formula  symmetry  system  theory  atomic volume [A^3/atom]  experimental value
AsCdPTi  #160  +2% biaxial strain in the (0001) plane  DFT-PBEsol  24.3  -
CrLa2NiO6  #225  -  MACE-MPA-0 (machine-learned potential)  11.9  -
alpha-bismuth iron oxide  -  -1% uniaxial strain along [1-100]  CHGNet 0.3.0 (machine-learned potential)  12.8  unstrained BiFeO3 (R3c): volume 12.48 Å³/atom (diffraction)
A15 GaNb3  #223  -  SevenNet-l3i5 (machine-learned potential)  17.6  volume 17.21 Å³/atom (diffraction)
SSe5Ti3  #156  -  PBE+D3(BJ)  20.1  -
LaIrGe  I41md  +0.8% uniaxial strain along [001]  DFT (r2SCAN)  22.7  -
BaCa  #221  -  DFT-PBE  52.9  -
AlAsInSb  #160  -  DFT-PBE  29.9  -
NaLaRu2O6  I-42m  -  DFT-PBE  12.0  -
Ga3InO6  #8  -  PBE+D3(BJ)  11.8  -
CeLaMg2  #225  +1% biaxial strain in the (001) plane  PET-OMat-S (machine-learned potential)  30.0  -
S  P3221  at 4.5 GPa  DFT-PBEsol  18.4  S (Fddd) at ambient pressure: volume 25.32 Å³/atom (diffraction)
CsI5PbSn  #69  -  DFT (LDA)  37.0  -
Mg4O7Zn3  #160  at 4 GPa  CHGNet 0.3.0 (machine-learned potential)  9.6  -
SbSI  Pnma  -  PET-OMAD-S+D3(BJ) (machine-learned potential)  26.3  volume 29.73 Å³/atom (diffraction)
CdMg4S4Te  #160  -1% biaxial strain in the (0001) plane  DFT-PBE  25.2  -